{"compound": "Cd2ZnSe3", "space_group": "P3m1", "method": "GLLB-SC", "calculated smallest direct gap [eV]": 1.522, "experiment": "Cd2ZnSe3 (alloy, P63mc): band gap 1.99 eV (295 K, photoluminescence)"}
{"compound": "ZB GaAs", "method": "GW (G0W0@PBE)", "calculated smallest direct gap [eV]": 1.343, "experiment": "band gap 1.43 eV (zincblende)"}
{"compound": "ordered Ga0.75Al0.125In0.125P", "space_group": "Pm", "system": "+1.6% uniaxial strain along [010], other dimensions held", "method": "HSE06@PBE", "calculated smallest direct gap [eV]": 1.996}
{"compound": "ordered Ba0.5Sr0.5Hf0.5Ti0.5O3", "space_group": "Pmmm", "system": "+1% biaxial strain in the (100) plane", "method": "HSE03", "calculated smallest direct gap [eV]": 3.757}
{"compound": "CaZnSeTe", "space_group": "P3m1", "method": "HSE06@PBE", "calculated smallest direct gap [eV]": 2.285}
{"compound": "ordered Hf0.5Zr0.25Ti0.25O2", "space_group": "P-42m", "system": "+1.2% biaxial strain in the (001) plane", "method": "DFT (r2SCAN)", "calculated smallest direct gap [eV]": 3.870}
{"compound": "ordered Ga0.5Al0.5BN2", "space_group": "P3m1", "system": "+1.5% biaxial strain in the (0001) plane", "method": "HSE06@PBE", "calculated smallest direct gap [eV]": 4.458}
{"compound": "CaZn2P2", "space_group": "P-3m1", "system": "+1.5% biaxial strain in the (11-20) plane, other dimensions held", "method": "HSE06@PBE", "calculated smallest direct gap [eV]": 1.829}
{"compound": "ordered GeS0.25Se0.75", "space_group": "Pmm2", "system": "at 1.5 GPa", "method": "rev-vdW-DF2", "calculated smallest direct gap [eV]": 0.612}
{"compound": "ordered Sc0.5In0.5N", "space_group": "R-3m", "method": "GW (G0W0@PBE)", "calculated smallest direct gap [eV]": 3.339}
{"compound": "InAlO3", "space_group": "R3c", "system": "+1% biaxial strain in the (10-10) plane, other dimensions held", "method": "HSE06@PBE", "calculated smallest direct gap [eV]": 3.703}
{"compound": "ordered MoS1.5Se0.25Te0.25", "space_group": "Pm", "system": "at 2 GPa", "method": "HSE06@PBE", "calculated smallest direct gap [eV]": 1.608}